Simulation summary

Task: estimate the r2SCAN result for Sc5CoIr4 [P4/mmm, tetragonal].
Answer: ε2 at 0.5 eV excluding the intraband (Drude) term 55, ε2 at 0.75 eV excluding the intraband (Drude) term 55, ε2 at 1 eV excluding the intraband (Drude) term 60, ε2 at 1.25 eV excluding the intraband (Drude) term 39, ε2 at 1.5 eV excluding the intraband (Drude) term 30 and ε2 at 2 eV excluding the intraband (Drude) term 13

Q: What does r2SCAN give for Hf2ZrIr2CuAl3 [Amm2, orthorhombic]?
A: The unscreened Drude plasma energy is 3.52 eV, the minimum unscreened ħω_p over polarizations is 1.26 eV, the lowest plasmon excitation energy is 17.25 eV, the −Re(ε)/Im(ε) at a wavelength of 633 nm is 0.05, the total solar absorptance of an opaque surface is 41 % and the T_lum (film thickness 10 nm) is 20 %.

Q: What does r2SCAN shifted to the HSE06 gap give for KAc(CN2)2 [I422]?
A: The refractive index perpendicular to the c axis at 589 nm is 2.11 and the refractive index n in the crystallographic c direction at λ = 589 nm is 1.81.

Q: What does r2SCAN give for KPbO2 [P-1, triclinic]?
A: The stiffness matrix element C44 is 21.7 GPa, the stiffness matrix element C55 is 22.0 GPa, the stiffness matrix element C66 is 23.6 GPa, the stiffness matrix element C14 is 0.0 GPa, the stiffness matrix element C15 is -3.2 GPa and the stiffness matrix element C16 is -12.7 GPa.

Task: estimate the r2SCAN result for NbWMo4 [Cmmm, orthorhombic].
Answer: reflectivity (450 nm) 60 %, reflectivity (550 nm) 56 %, reflectivity (633 nm) 60 % and reflectivity (650 nm) 60 %

Q: What does r2SCAN give for Cu2MnS3 [C2/m, monoclinic]?
A: The D(EF) is 0.41 per eV per atom.

Q: What does HSE06 give for ordered Ga0.25Al0.75N [P-43m, cubic]?
A: The calculated minimum vertical gap between the valence and conduction bands is 4.63 eV and the calculated band-gap energy (incl. SOC) is 4.62 eV.
Experimentally, Ga0.25Al0.75N (alloy, wurtzite, P63mc) has a band gap of 5.25 eV (film, 300 K, deep-UV photoluminescence). Experimentally, Ga0.25Al0.75N (alloy, P63mc) has a band gap of 5.2 eV (film, doped, 295 K, photoluminescence).

Q: What does r2SCAN give for CaNi4Ir2 [I4/mmm, tetragonal]?
A: The Ni 3d electron count per atom (filled states) is 8.9, the normalized first moment of the occupied Ni 3d projected density of states about EF is -1.76 eV, the Ir 5d electron count per atom (filled states) is 8.0 and the normalized first moment of the occupied Ir 5d projected density of states about EF is -3.55 eV.